Computed values

LiBa₂Fe₃O₆ in Fmmm, no. 69
functional: PBE+U
E_f: -2.06 eV/atom

W2Mo2S3Se5 in P3m1, +1.5% biaxial strain in the (0001) plane
functional: PBE+D3(BJ)
unit cell dimension a: 3.277 Å
unit cell dimension c: 24.83 Å
calculated density: 7.554 g cm⁻³
⟨d_NN⟩: 2.479 Å
shortest Mo nearest-neighbour distance: 2.420 Å
first-shell Mo bond distance (max.): 2.535 Å

ordered W₀.₅Mo₀.₅Te₂ in P6̄m2, no. 187
functional: r2SCAN+rVV10
remark: doubtful: it includes the strain energy of another functional's geometry
relative energy E_rel (reference: P3̄m1 ordering): 0.030 meV per atom

HfSnO₄ in P4̄m2, no. 115, under 5 GPa
functional: GW (G0W0 from PBE)
computed E_g: 3.22 eV

TiPtSiGe in Pmc21, +3% biaxial strain in the (001) plane
functional: PBEsol
remark: doubtful: it relaxed to a cell whose proportions differ from the given one's by over 8%
computed E_g: 0.00 eV

Re₃Mn₃In₂C₂ in P4̄m2, no. 115
functional: PBEsol
remark: not the ground state
mean density of states in a window of roughly ±0.2 eV centred on E_F: 0.782 states/eV per atom
spin polarization around the Fermi energy: -12.98 %
largest atomic spin magnetic moment: 1.977 μ_B
relative energy E_rel (reference: P4mm ordering): -30.21 meV per atom

Cu₈O₃S in P4̄2m, no. 111, uniaxial ε_[110] = +2%, ε_⊥ = 0
functional: PBEsol
⟨d_NN⟩: 1.868 Å
shortest Cu nearest-neighbour distance: 1.841 Å
first-shell Cu bond distance (max.): 1.853 Å

LiBiSe2 in P4mm
functional: PBE
remark: doubtful: the gap is so narrow that the bands may be inverted
directionally averaged hole effective mass (harmonic mean): 0.159 mₑ

VTi₂Si₆ in Fmmm, no. 69
functional: SevenNet-l3i5 (machine-learned potential)
lowest zone-center optical phonon frequency (negative if imaginary): 50.74 cm⁻¹

gamma-TiH in P42/mmc, +1.5% biaxial strain in the (001) plane
functional: PET-OMAD-S (machine-learned potential)
strain energy per atom: 0.926 meV per atom
average in-plane normal stress (+ tensile, − compressive): 1.076 GPa

LuBiAl2O6 in P4/mmm
functional: LDA
average volume per atom: 9.9 Å³/atom

zinc-blende CuCl in F-43m, +1.5% biaxial strain in the (110) plane, other dimensions held
functional: PBEsol
lowest zone-center optical phonon frequency (negative if imaginary): 166.1 cm⁻¹

ordered Mg₀.₂₅Cd₀.₂₅Zn₀.₅S in P3m1, no. 156, (0001) in-plane biaxial strain of -1.5%
functional: PBEsol
electron band mass: 0.18 mₑ

HgMgS2 in P63mc
functional: LDA
electron band mass: 0.11 mₑ

cubic barium stannate
functional: rigid-ion Morse (force field)
modulus of rigidity (Hill average): 92.21 GPa
Young's modulus E in the Hill approximation: 230.6 GPa
second-order elastic constant C11: 267.1 GPa
second-order elastic constant C12: 97.48 GPa
second-order elastic constant C44: 97.47 GPa
ν_H: 0.251
experimental value: shear modulus 99.9 GPa (polycrystal, 95% dense, ultrasonic pulse-echo), Young's modulus 244 GPa (powder, ultrasonic pulse-echo), Poisson's ratio 0.22 (cubic, ceramic, 298 K, about 95% dense, derived from measured E and G)

GeBiInTe₄, isolated sheet
functional: r²SCAN
remark: doubtful
VBM depth below vacuum: 5.30 eV

SiGe7 in Amm2, -1% uniaxial strain along [010]
functional: Tersoff (force field)
strain energy per atom: 0.984 meV per atom
σ (uniaxial, tension positive): -1.422 GPa

silica in P6₂22, no. 180
functional: PBE
energy per atom referenced to the P3221 structure: 2.23 meV per atom

AsRuO₃ in R3m, no. 160, (0001) in-plane biaxial strain of +1.6%
functional: PBEsol
mean density of states in a window of roughly ±0.2 eV centred on E_F: 0.603 states/eV per atom
strain energy per atom: 4.123 meV per atom
average in-plane normal stress (+ tensile, − compressive): 3.255 GPa

chromium nitride in I4/mmm, no. 139, (001) in-plane biaxial strain of +1%
functional: revPBE
largest atomic spin magnetic moment: 2.000 μ_B
experimental value: unstrained CrN (phase not stated): ordered moment 2.36 μB (for Cr, 4.2 K, low-temperature distorted phase, neutron diffraction)

ordered In₀.₅Al₀.₅Se₀.₅Te₀.₅ in P3m1, no. 156, (0001) in-plane biaxial strain of -0.8%
functional: HSE06@PBE
computed E_g: 1.02 eV

Al₁₂Sb₃PAs₈ in Cm, no. 8, (001) in-plane biaxial strain of +1%
functional: PBE
strain energy per atom: 1.735 meV per atom
average in-plane normal stress (+ tensile, − compressive): 1.136 GPa

LaBiSc₂O₆ in P4/mmm, no. 123
functional: HSE03
computed E_g: 2.57 eV

YRu₃Al₂ in P6/mmm, no. 191
functional: PBEsol
mean density of states in a window of roughly ±0.2 eV centred on E_F: 1.206 states/eV per atom

Pb₂ZrSnO₆ in Pmm2, no. 25
functional: MACE-MPA-0 (machine-learned potential)
lowest zone-center optical phonon frequency (negative if imaginary): -65.32 cm⁻¹

ordered In₀.₅Al₀.₅P₀.₅Sb₀.₅ in P3m1, no. 156, (112̄0) in-plane biaxial strain of +2.25%
functional: PBEsol
strain energy per atom: 9.569 meV per atom
average in-plane normal stress (+ tensile, − compressive): 2.503 GPa

CrMnV2O8 in C2/m, +1% biaxial strain in the (001) plane
functional: PBE
largest atomic spin magnetic moment: 3.643 μ_B
strain energy per atom: 1.611 meV per atom
average in-plane normal stress (+ tensile, − compressive): 2.120 GPa

WC-type vanadium carbide, +2% biaxial strain in (0001), no Poisson relaxation
functional: PBEsol
lowest zone-center optical phonon frequency (negative if imaginary): 487.3 cm⁻¹

cubic SrVO₃, (110) in-plane biaxial strain of +2.4%
functional: SevenNet-0 (machine-learned potential)
average volume per atom: 12.2 Å³/atom
experimental value: unstrained SrVO3 (Pm-3m): volume 11.35 Å³/atom (diffraction)

ordered Ge₀.₇₅Si₀.₂₅O₂ in C2/m, no. 12
functional: WC
computed E_g: 2.34 eV

ordered In₀.₅Ga₀.₅P in R3m, no. 160, using the InGaAs₂ cell parameters
functional: PBE+D3(BJ)
remark: without LO-TO splitting
top zone-centre optical mode: 299 cm⁻¹
experimental value: unstrained In0.5Ga0.5P (alloy, F-43m): highest zone-centre phonon 372 cm⁻¹ (infrared transmission)

wurtzite GaAs in P63mc, +2% biaxial strain in the (10-10) plane, other dimensions held
functional: PBE
lowest zone-center optical phonon frequency (negative if imaginary): 58.11 cm⁻¹